Computed values

formula	space group	system	experimental value	functional	remark	result
Pt5Ni	Cmmm	(010) slab, 17.4 Å slab	-	rMS-RPBEl	-	electronic density of states near the Fermi level (within about 0.2 eV) 1.311 states/eV per atom; spin polarisation near the Fermi level -23.88 %; largest atomic spin magnetic moment 1.042 μB
Pd4Ni	I4/mmm	-	-	DFT (r2SCAN)	-	cell volume per atom 14.2 A^3/atom
ZrTi6Ge4	C2/m	Al on the Ge site (10-fold site), 1 out of 12	-	DFT (PBEsol)	-	electronic density of states near the Fermi level (within about 0.4 eV) 0.963 states/eV per atom
Ni6AgS8	R-3	Br substituting for S (next to 1 Ag and 3 Ni), 1 in 16	-	r²SCAN+SOC	doubtful: it includes the strain energy of another functional's geometry	energy of substitution 0.23 eV
ordered CuIn0.5Al0.5Te2	I-42m	Ag on the Cu site, x_Ag = 25%	-	hybrid DFT (HSE06)	-	calculated maximum bandgap in the neighbourhood of the Fermi energy 1.078 eV; calculated HOMO-LUMO energy gap ΔEHL 1.078 eV
CoTeBr	Cm	neutral Br vacancy, 36-atom cell, from the pure elements	-	rVV10	doubtful: it relaxed to a cell whose proportions differ from the given one's by over 8%	formation energy 2.39 eV
Ti4CSb2	-	film with its surfaces parallel to the (001) planes, ~14 Å thick, indexed on the ordered crystal's axes, outermost Ti replaced by V	-	DFT (PBEsol)	-	work function Φ 4.05 eV
PbSnSTe	Cm	(010) surface, 8.6 Å film	-	r²SCAN+rVV10	-	electron affinity 3.66 eV
Cu3Au-type PdCu3	-	Au on the Cu site, x_Au = 8.33%	-	r²SCAN+SOC	-	electronic density of states near the Fermi level (within about 0.4 eV) 0.337 states/eV per atom
ThIrBi	F-43m	(110) slab, 9.6 Å slab	-	DFT (r2SCAN)	-	electron affinity 3.39 eV
Mn4NiAuN2	P-6m2	(11-20) slab, 5.6 Å slab	-	hybrid DFT (HSE06)	-	calculated E_gap 0.00 eV
YPt2Ge	P63/mmc	-	-	hybrid DFT (HSE06)	doubtful: it includes the strain energy of another functional's geometry	formation enthalpy -1.14 eV per atom
tetragonal Heusler FeRh2Sn	-	(100) slab, 6.1 Å slab	-	DFT (r2SCAN)	-	electronic density of states near the Fermi level (within about 0.2 eV) 0.704 states/eV per atom; spin polarisation near the Fermi level -45.81 %; largest atomic spin magnetic moment 3.466 μB
indium(III) chloride	-	Y on the In site in a sheet, 1 out of 8	-	hybrid DFT (HSE06)	-	calculated maximum bandgap in the neighbourhood of the Fermi energy 5.425 eV; calculated HOMO-LUMO energy gap ΔEHL 5.425 eV
LaIr4Ge6	I-42m	(001) slab, 4.5 Å slab	-	optB88-vdW	-	electronic density of states near the Fermi level (within about 0.2 eV) 0.482 states/eV per atom
Ge3Se2Te	P21/m	(010) slab, 6.1 Å slab	-	hybrid DFT (HSE06)	-	electron affinity 4.22 eV
fluorite-type PtSn2	-	(110) slab, 4.6 Å slab	-	DFT (PBEsol)	-	electronic density of states near the Fermi level (within about 0.2 eV) 0.673 states/eV per atom
Sb2AsS2	C2/m	Al on the Sb site (3-fold site), 1 out of 12	-	r²SCAN+D3(BJ)	-	energy of substitution -0.16 eV
manganese carbodiimide	R-3m	-	band gap 3.4 eV (powder, 295 K, N K-edge X-ray emission and absorption)	DD-RSH-CAM	-	calculated maximum bandgap in the neighbourhood of the Fermi energy 4.354 eV; calculated HOMO-LUMO energy gap ΔEHL 4.354 eV; largest atomic spin magnetic moment 4.626 μB
Al2B3N5	I-4m2	-	-	DFT (PBEsol)	-	calculated maximum bandgap in the neighbourhood of the Fermi energy 2.338 eV; calculated HOMO-LUMO energy gap ΔEHL 2.338 eV
Ti3Se4	C2/m	(010) slab, 5.2 Å slab	bulk Ti3Se4 (C2/m): band gap 0 eV (metallic, no gap)	hybrid DFT (HSE06)	doubtful	calculated E_gap 0.20 eV
Pd3Sb2	Ibam	(010) surface, 16.3 Å film	-	MACE-MPA-0 (machine-learned potential)	-	surface energy γ 0.43 J/m2
CaLa4Y	P4/mmm	(101) slab, 10.7 Å slab	-	hybrid DFT (HSE06)	-	electronic density of states near the Fermi level (within about 0.2 eV) 1.160 states/eV per atom
RuNi2Cu2	R-3m	(10-11) slab, 6.6 Å slab	-	r²SCAN+SOC	doubtful: it includes the strain energy of another functional's geometry	surface energy γ 2.34 J/m2
Zn3BPO7	Cm	S substituting for O (site 1 of 9), 1 in 28	-	hybrid DFT (HSE06)	-	calculated maximum bandgap in the neighbourhood of the Fermi energy 4.670 eV; calculated HOMO-LUMO energy gap ΔEHL 4.670 eV
sodium azide	R-3m	neutral Na monovacancy, cell size N_atoms = 32	-	DFT (r2SCAN)	-	net spin magnetisation per cell 1 μB; largest atomic spin magnetic moment 0.044 μB
Y2Sc5InN8	C2/m	-	-	hybrid DFT (HSE06)	-	calculated maximum bandgap in the neighbourhood of the Fermi energy 1.388 eV; calculated HOMO-LUMO energy gap ΔEHL 1.388 eV
diiron carbide	-	film with its surfaces parallel to the (010) planes, ~10 Å thick	-	hybrid DFT (HSE06)	-	electronic density of states near the Fermi level (within about 0.2 eV) 0.201 states/eV per atom; spin polarisation near the Fermi level -22.17 %; largest atomic spin magnetic moment 3.126 μB
In8Bi4Se3S	C222	-	-	BEEF-vdW	doubtful: it includes the strain energy of another functional's geometry	mixing enthalpy with respect to I41/amd In2BiSe and I41/amd In2BiS 1.447 meV per atom
SrScP	P4/nmm	-	-	DFT (PBEsol)	without LO-TO splitting	top zone-centre optical mode 327 cm⁻¹
Zr5Pb3Te	P63/mcm	Ta on the Zr site (8-fold site), 1 out of 20	-	DFT (r2SCAN)	-	energy of substitution 1.65 eV
Ag4SiSe4	Cm	-	-	DFT (PBEsol)	-	cell volume per atom 21.6 A^3/atom